First-principles data

* MnSe2 in Pa-3, (001) surface, 5.8 Å film: GGA-PBEsol (remark: not the ground state) maximum spin magnetic moment on a single atom 2.944 μ_B
* Li2TaNbO6 in R-3, #148, (11-20) surface plane, d_slab = 10.4 Å: HSE06@PBE (remark: doubtful: the cells may differ in a second way, such as a distortion that only some of them made, so their differences needn't come from the stated change) EA 2.9 eV
* TiMoW2Ge8 in Pm, #6: PW91 (remark: doubtful: it includes the strain energy of another functional's geometry) ΔH_mix relative to TiMo3Ge8 (Pm) and TiW3Ge8 (Pm) -1.230 meV per atom
* InGaSb2 in Cm, #8, (010) surface plane, d_slab = 8.6 Å: GGA-PBEsol average nearest-neighbor distance ⟨d_NN⟩ 2.783 Å, geometric slab thickness excluding atomic radii 6.407 Å, minimum interatomic distance 2.680 Å
* Cd8ZnHg3S2Se10 in P1, #1: r²SCAN CBM effective mass 0.07 m₀
* AlGaO3 in P63/mmc, #194: HSE06@PBE calculated energy band gap 4.2 eV [lab value: AlGaO3 (alloy, R-3c): band gap = 6.45 eV (film, XPS energy-loss onset)]
* B3N2As in Cm, #8: GGA-PBE cell parameter a 4.714 Å, lattice parameter b 8.278 Å, c 3.516 Å
* wurtzite AlSb in P63mc, (10-10) surface, 3.8 Å film: PBE0@PBE calculated min. direct gap 3.470 eV [lab value: AlSb (F-43m): smallest direct gap = 2.22 eV (single crystal, 300 K, p-type, electroreflectance)]